First-principles data

## orthorhombic Y2Fe3CoGe4 (yttrium iron cobalt germanide) (space group C222)
r2SCAN results
remark: the magnetic order is undecided
magnetization M: 0.00 Bohr magnetons per atom

## monoclinic Fe7V3O16 (iron vanadium oxide) (space group Cm)
r2SCAN+U results
magnetization M: 0.81 Bohr magnetons per atom

## cubic LaPtCu4 intermetallic (space group F-43m)
r2SCAN results
magnetization M: 0.00 Bohr magnetons per atom

## tetragonal KVO(PO4) (space group P4/n)
r2SCAN+U results
remark: the magnetic order is undecided
magnetization M: 0.12 Bohr magnetons per atom

## Zn2Ti2O5 (space group Cm)
r2SCAN+U results
remark: the magnetic order is undecided
magnetization M: 0.00 Bohr magnetons per atom

## orthorhombic VCo3Pd2 intermetallic (space group Pmmm)
r2SCAN results
magnetization M: 0.72 Bohr magnetons per atom

## tetragonal Mn4Ni3Cu8Au intermetallic (space group P4/mmm)
r2SCAN results
magnetization M: 0.00 Bohr magnetons per atom

## S (space group Pa-3)
r2SCAN+D4 results
magnetization M: 0.00 Bohr magnetons per atom

## Y2IrO5 (space group P21/c)
r2SCAN results
magnetization M: 0.00 Bohr magnetons per atom

## CuFeO2 (space group P42/mmc)
HSE06 results
magnetization M: 0.00 Bohr magnetons per atom
expt.: CuFeO2 (delafossite, rhombohedral, R-3m): saturation moment per atom 1.25 μB (powder, in a saturating field, 8 K, pulsed-field magnetization)

## tetragonal Ti2NbSn intermetallic (space group P42/mmc)
r2SCAN results
remark: the magnetic order is undecided
magnetization M: 0.45 Bohr magnetons per atom

## trigonal Na2Be2Ni7ScAl12O36 (space group P3)
r2SCAN results
remark: the magnetic order is undecided
magnetization M: 0.05 Bohr magnetons per atom